According to PBEsol0, the Ga_{Pt} defect in orthorhombic Na2PtO3 (sodium platinum oxide) (space group Fddd, no. 70) (1 in every 4 substituted) (remark: doubtful) has a net spin magnetisation per cell of 1 μB.

At the PBE+D3(BJ) level, the As_{Se} defect (site 1 of 3) in trigonal Mo2SSe3 (space group P3m1, no. 156) (1 in every 12 substituted) shows a substitution energy of 1.5 eV.

At the r²SCAN level, the (100) surface plane of tetragonal InAgTe2 (indium silver telluride) (space group P-421m, no. 113) (slab thickness = 3.7 Å) shows an EA of 4.5 eV.

At the HSE06@PBE level, the S_{Cd}[0] defect (site 2 of 3) in monoclinic ZnCd3S4 (zinc cadmium sulfide) (space group Cm, no. 8) (supercell size: 32 atoms) shows a calculated largest energy gap near the Fermi level of 1.876 eV and a calculated HOMO-LUMO gap of 1.876 eV.

According to HSE06@PBE, a freestanding sheet of rhombohedral Bi2Te3 (bismuth telluride) (space group R-3m, no. 166) (1 layer thick) has a calculated bandgap of 1.5 eV. In experiments on Bi2Te3 (rhombohedral tetradymite, R-3m), the band gap is 0.14 eV (film, 10 layers, 300 K, ARPES).

At the rev-vdW-DF2 level, a sheet of 3R-WS2 (space group R3m) (2 layers) shows a calculated bandgap of 1.4 eV. In experiments on WS2 (R3m), the optical gap is 2.12 eV (nanostructure, 1 layer, 12 K, reflection contrast).

According to revTPSS, alpha-Rh2O3 (0001) (slab thickness = 7.0 Å) has a calculated minimum direct band gap of 0.500 eV. Experimentally, bulk Rh2O3 (III, Pbca) has a band gap of 1.2 eV.

At the HSE level, orthorhombic Zr4CrN5 (zirconium chromium nitride) (space group Immm, no. 71) shows a maximum local spin moment of 2.745 μB.

According to GGA-PBEsol, the P_{C} defect (next to 3 Ta and 3 Ti) in trigonal TiTaNbC3 (titanium tantalum niobium carbide) (space group P3m1, no. 156) (dopant: P, 8.33%) has a cell parameter a of 3.156 Å, a c of 7.686 Å, a ⟨d⟩ from the doped site to its 6 NNs of 2.368 Å and a relative change in volume per atom of 3.773 %.

At the WC level, the Ge_{Si}[0] defect (site 1 of 2) in tetragonal GeSi5N8 (space group I-4, no. 82) (28-atom simulation cell, with respect to the elemental phases) (remark: doubtful: it includes the strain energy of another functional's geometry) shows an E_f of 2.6 eV.

According to GGA-PBEsol, tetragonal Na2Ag2STe (space group P4mm, no. 99) has a cell parameter a of 4.275 Å, a c of 7.228 Å, a density ρ of 5.297 g/cm^3, a ⟨d_NN⟩ of 2.810 Å and an average distance between S and its 9 nearest neighbours of 2.882 Å.

At the GGA-PBEsol level, rhombohedral Ti7C3N4 (space group R3m, no. 160) shows a formation energy per atom of -1.5 eV atom⁻¹.

According to r²SCAN, the (110) surface of zinc-blende MgSe (space group F-43m) (4.2 Å film) has a VBM depth below vacuum of 6.7 eV.

At the GGA-PBEsol level, the P_{C} defect (site 1 of 2) in 4H-SiC (space group P63mc, no. 186) (1 in every 16 substituted) (remark: doubtful) shows a substitution energy of 2.6 eV.

At the Stillinger-Weber (force field) level, CdHgZnTe3 (space group Imm2) shows an atomic volume of 32 A^3/atom.

At the r²SCAN level, tetragonal Au2CuSn intermetallic (space group P4mm, no. 99) shows a DOS within ~0.2 eV of E_F of 0.278 states/eV per atom and an average Fermi velocity of 9.993 10⁵ m/s.

According to HSE06@PBE, orthorhombic MgSiSb2 (010) (space group Pna21, no. 33) (slab thickness = 4.5 Å) has an EA of 4.0 eV.

According to r2SCAN+SOC, rhombohedral CoNiGeSi3 (11-20) (space group R3m, no. 160) (slab thickness = 5.8 Å) has a DOS within ~0.2 eV of E_F of 0.583 states/eV per atom.

At the GGA-PBE level, the (100) surface of W2CoPtP2 (space group Pmn21) (7.9 Å film) shows a DOS within ~0.2 eV of E_F of 0.796 states/eV per atom.

At the optB88-vdW level, a sheet of W2NbS4Se2 (space group Cm) (2 layers) shows a work function Φ of 5.8 eV.

According to GGA-PBEsol, rhombohedral Hg2SeTe (11-20) (space group R3m, no. 160) (slab thickness = 4.5 Å) has an E_surf of 0.1 J m⁻².

According to GGA-PBE, monoclinic Hf2GeSi3N8 (space group Cm, no. 8) has a conduction-band effective mass of 0.29 m₀.

At the GGA-PBEsol level, hexagonal Pd2Si (10-10) (slab thickness = 11.2 Å) shows an E_surf of 1.7 J m⁻².

According to r²SCAN, tetragonal BTaO4 (space group I41/amd, no. 141) has an atomic volume of 9 A^3/atom. In experiments on BTaO4 (I41/amd), the volume is 8.82 Å³/atom (diffraction).

At the GGA-PBE level, the V_{Mo}[0] defect in trigonal TiMoC (titanium molybdenum carbide) (space group P3m1, no. 156) (27-atom simulation cell, with respect to the elemental phases) shows an E_f of 3.9 eV.

At the r²SCAN level, the (010) surface of WMo (space group Cmmm) (9.0 Å film) shows a DOS within ~0.2 eV of E_F of 0.792 states/eV per atom.

At the rVV10 level, the (110) surface of TaNbRu2 (space group P4/mmm) (8.6 Å film) shows a work function Φ of 4.9 eV.

According to GGA-PBE, B1 PbS (110) (slab thickness = 10.6 Å) has an EA of 4.3 eV. In the lab, PbS (Fm-3m) shows an electron affinity of 4.6 eV (300 K).

According to GGA-PBEsol, orthorhombic Ti8CN3 (space group C222, no. 21) has an average distance between C and its 6 nearest neighbours of 2.072 Å.

At the LAK level, Ta3NbO10 (space group Pm) shows a calculated bandgap of 3.5 eV.

At the MACE-MPA-0+D3(BJ) (machine-learned potential) level, P substituting for Se in trigonal Se (space group P3221) (1 in 27) shows a substitution energy of 0.3 eV.

According to GGA-PBEsol, a (110) film of SnPtTe4 (about 11 Å thick ({100} on the underlying cubic axes)) has a cell parameter a of 11.29 Å, a b lattice parameter of 11.36 Å, a ⟨d_NN⟩ of 2.690 Å and a geometric thickness (center to center of the outermost atoms) of 8.830 Å.